Simulation summary

Formula & Space group & Case & Functional & Remark & Result & lab value \\
\hline
Co$_{10}$NiCu & P3m1 & - & MACE-MPA-0 (machine-learned potential) & - & elastic constant C44 71.17 GPa; Poisson's ratio (Hill average) 0.303; longitudinal speed of sound in a polycrystal 5.875 km/s; transverse speed of sound in a polycrystal 3.124 km/s; elastic Debye temperature 467.6 K & - \\
PtAu & P-6m2 & - & PET-MAD-S 1.6 (machine-learned potential) & - & elastic constant C44 13.10 GPa; Poisson's ratio (Hill average) 0.412 & - \\
Mn$_6$IrPtN$_2$ & P4/mmm & - & PET-OMat-S (machine-learned potential) & - & elastic constant C44 62.57 GPa; Poisson's ratio (Hill average) 0.229; longitudinal speed of sound in a polycrystal 4.005 km/s; transverse speed of sound in a polycrystal 2.374 km/s; elastic Debye temperature 344.1 K & - \\
ZnFeO$_2$ & P4/mmm & - & MACE-MPA-0 (machine-learned potential) & - & elastic constant C44 48.51 GPa; Poisson's ratio (Hill average) 0.395; longitudinal speed of sound in a polycrystal 5.758 km/s; transverse speed of sound in a polycrystal 2.399 km/s; elastic Debye temperature 367.6 K & - \\
6H-zinc monoselenide & P6$_3$mc & started as P63mc & SevenNet-0+D3(BJ) (machine-learned potential) & - & elastic constant C44 19.44 GPa; energy relative to the wurtzite structure -2.67 meV/atom; Poisson's ratio (Hill average) 0.345; longitudinal speed of sound in a polycrystal 4.243 km/s; transverse speed of sound in a polycrystal 2.065 km/s; elastic Debye temperature 243.8 K & ZnSe (F-43m): longitudinal speed of sound = 4.27 km/s (298 K), transverse speed of sound = 2.46 km/s, Debye temperature = 273 K (from elastic constants, from measured elastic constants); ZnSe (sphalerite, F-43m): Poisson's ratio = 0.28 (CVD material) \\
CuZnO$_2$ & P3m1 & - & SevenNet-0 (machine-learned potential) & - & elastic constant C44 20.50 GPa; Poisson's ratio (Hill average) 0.408; longitudinal speed of sound in a polycrystal 5.338 km/s; transverse speed of sound in a polycrystal 2.102 km/s; elastic Debye temperature 309.6 K & - \\
B$_2$Al$_4$AsPSb$_4$ & P3m1 & - & DFT-PBE & doubtful & elastic constant C44 33.46 GPa; Poisson's ratio (Hill average) 0.292; Vickers hardness (empirical estimate) 4.779 GPa; longitudinal speed of sound in a polycrystal 5.042 km/s; transverse speed of sound in a polycrystal 2.732 km/s; elastic Debye temperature 316.5 K & - \\
Zr3Si3N8 & R-3m & - & PET-MAD-S 1.6+D3(BJ) (machine-learned potential) & - & elastic constant C44 71.37 GPa; Poisson's ratio (Hill average) 0.345; longitudinal speed of sound in a polycrystal 8.187 km/s; transverse speed of sound in a polycrystal 3.984 km/s; elastic Debye temperature 603.1 K & - \\